{"compound": "t-platinum dibismuthide", "measured": "PtBi2 (Pa-3): volume = 25.08 Å³/atom (diffraction)", "method": "DFT-r2SCAN", "cell volume per atom [Å³/atom]": 26.8}